Measurements on SnSe2 (P-3m1) find a = 3.81, c = 6.14 Å (single crystal). r2SCANh predicts that CdI2-type tin(IV) selenide has a unit-cell edge length a of 3.827 Å and a c-axis length of 6.547 Å.
In the lab, Fe2Mo3O8 (P63mc) shows a band gap of 1.08 eV (300 K, ellipsometry). r2SCAN gives Fe2Mo3O8 (space group P63mc) a calculated energy gap of 0.07 eV.
Experiment gives Ca2Fe2O5 (Pnma) a = 5.39, b = 14.68, c = 5.64 Å (diffraction, on the paper's own axes). r2SCAN0 gives brownmillerite-type dicalcium ferrite a unit-cell edge length a of 5.409 Å, a unit-cell parameter b of 14.629 Å and a c-axis length of 5.571 Å.
In the lab, LiH (Fm-3m) shows a zone-centre LO phonon of 1120 cm⁻¹ (NaCl type, infrared reflectivity oscillator fit). RPBE predicts that LiH (space group Fm-3m) has a highest zone-centre mode frequency (LO/TO splitting included) of 1066 1/cm and a longitudinal optical phonon frequency at the Γ point of 1066 1/cm.